Simulation summary

TaOsFeZn (Imm2) was studied in DFT-r2SCAN, where its net magnetic moment μ equals 0.23 Bohr magnetons per atom.

Ru2RhNi (P2/m) was studied in r2SCAN+rVV10, where its volume per atom equals 12.8 Å^3/atom.

Within DFT-r2SCAN, Ta5Ru3 (Cmmm) is found to have a ΔHf of -0.35 eV atom⁻¹.

Within DFT-HSE06, Nb4MoAl (P4/mmm) is found to have a volume per atom of 17.0 Å^3/atom.

Within DFT-PBEsol, CdZnGa4O8 (R3m) is found to have an average electron effective mass of 0.20 m₀.

BaWO3 (Pm-3m) was studied in r2SCAN-L, where its D(E) averaged from about 0.2 eV below to about 0.2 eV above EF equals 0.357 states/eV per atom.

RbClF2 (R-3m) (on the lattice of KClF2) was studied in HSE06+BSE, where its electron–hole binding energy of the lowest direct excitonic state equals 4.600 eV and its energy of the first bright exciton equals 3.223 eV.

CuPtAgAl (F-43m) was studied in SevenNet-l3i5 (machine-learned potential) (remark: doubtful: the cell is unstable against strain in DFT), where its stiffness matrix element C11 equals 121.1 GPa, its stiffness matrix element C12 equals 155.0 GPa and its stiffness matrix element C44 equals 24.46 GPa.

Within DFT-HSE06, GaSnSb (P-3m1) is found to have a bulk modulus of 47 GPa.

Li2ZrF6 (P-31m) was studied in DFT-PBEsol, where its static dielectric constant ε0 equals 9.8.

Within r2SCAN+D3(BJ), LaBr2 (R3m) (+2.4% biaxial strain in the (0001) plane) is found to have an out-of-plane strain normal to (0001) of -1.739 %.

La4Mg3Ga (R-3m) was studied in DFT-HSE06, where its ΔHf equals -0.29 eV atom⁻¹.

ZnAlPTe (R3m) was studied in OFR2, where its hole effective mass mh* harmonically averaged over directions equals 0.280 m₀.

Within PET-OMAD-S (machine-learned potential), NaLiS (F-43m) is found to have a longitudinal wave speed cL in a polycrystal of 5.772 km s⁻¹, a S-wave velocity of the polycrystalline material of 2.547 km s⁻¹ and a θD from the mean sound velocity of 318.7 K.

Within PBEsol on HSE06 bands+SOC, Al2BP2As (P3m1) (biaxially strained by -0.5% in the (0001) plane) is found to have a direction-averaged μe at 300 K of 478.7 cm² V⁻¹ s⁻¹, an electron mobility at 300 K averaged over directions in the strained plane of 417.3 cm² V⁻¹ s⁻¹, an out-of-plane electron mobility at 300 K under in-plane strain of 601.4 cm² V⁻¹ s⁻¹, an orientation-averaged mobility of holes at 300 K of 287.6 cm² V⁻¹ s⁻¹, a mean in-plane hole mobility at 300 K (plane of strain) of 400.4 cm² V⁻¹ s⁻¹ and a μh (300 K, perpendicular to the strained plane) of 61.91 cm² V⁻¹ s⁻¹.

SrGeAs2O8 (C2/m) was studied in DFT-HSE06 (remark: without LO-TO splitting), where its ω_max(Γ) equals 964 cm-1.

Within GFN1-xTB (tight binding), ScGa6AlN8 (P-42m) is found to have a volume per atom of 12.4 Å^3/atom.

L21 NbRu2Al ((001) in-plane biaxial strain of +1.5%, no out-of-plane cell relaxation) was studied in DFT-PBEsol, where its wavenumber of the lowest-lying optical phonon at the Brillouin zone centre (negative if imaginary) equals 186.0 cm-1.

Within PET-OMat-S (machine-learned potential), VRuCuAu (Pmmm) is found to have a ΔHf of 0.03 eV atom⁻¹.

Within DFT-r2SCAN, HfPt2Ag (P4/mmm) is found to have a resistivity–mean free path product in the basal plane of 12.75 10⁻¹⁶ Ω m² and a (ρλ)_c of 30.70 10⁻¹⁶ Ω m².

Within EAM (force field), AgZr6Al (P4/mmm) is found to have a wavenumber of the lowest-lying optical phonon at the Brillouin zone centre (negative if imaginary) of 85.07 cm-1.

MgLaRhSi2 (I-4m2) was studied in DFT-PBEsol, where its D(E) averaged from about 0.2 eV below to about 0.2 eV above EF equals 0.422 states/eV per atom, its G_VRH equals 62.65 GPa, its Hill Young's modulus EH equals 158.4 GPa, its stiffness matrix element C11 equals 163.7 GPa, its stiffness matrix element C12 equals 88.54 GPa and its stiffness matrix element C13 equals 77.56 GPa.

Ga3B2NP4 (R3m) was studied in HSE03 (remark: doubtful: the gap is so narrow that the bands may be inverted), where its average electron effective mass equals 0.21 m₀.

When BaPbO3 (Imma) is measured, the volume is 15.44 Å³/atom (diffraction). orthorhombic BaPbO3 was studied in DFT (LDA), where its volume per atom equals 15.6 Å^3/atom.

Within DFT-PBEsol, CaHgI2 (R-3m) (+3% biaxial strain in the (11-20) plane) (remark: without LO-TO splitting) is found to have an ω_max(Γ) of 211 cm-1.

AlTe (F-43m) was studied in PET-OMat-S (machine-learned potential) (remark: doubtful: it includes the strain energy of another functional's geometry), where its ΔE relative to R3m equals 409.3 meV atom⁻¹.

CdSbP (C2) (+1.5% strain along [100], no Poisson relaxation) was studied in DFT-HSE06, where its average nearest-neighbor distance ⟨dNN⟩ equals 2.472 Å, its distance from cadmium to the closest atom in its first coordination shell equals 2.676 Å and its longest Cd bond length in the first coordination shell equals 2.957 Å.

Within TPSSh, Rb4RuO4 (C2/m) is found to have a theoretical band-gap energy of 1.39 eV.

Pd3In (Pm-3m) was studied in AM05, where its D(E) averaged from about 0.2 eV below to about 0.2 eV above EF equals 0.799 states/eV per atom and its avg. Fermi velocity vF equals 3.559 10⁵ m/s.

YSc2In2N5 (R-3m) (biaxially strained by -0.75% in the (0001) plane) was studied in DFT-r2SCAN, where its theoretical minimum direct band gap equals 2.147 eV.

ScGa2AlN4 (Amm2) (-0.75% uniaxial strain parallel to [100]) was studied in DFT-r2SCAN, where its energy difference ΔE with respect to the unstrained lattice equals 0.574 meV atom⁻¹ and its longitudinal stress in uniaxial tension (+) or compression (−) equals -1.942 GPa.

Within PET-OMat-S (machine-learned potential), TiV2MoO6 (R3) is found to have a wavenumber of the lowest-lying optical phonon at the Brillouin zone centre (negative if imaginary) of 190.5 cm-1.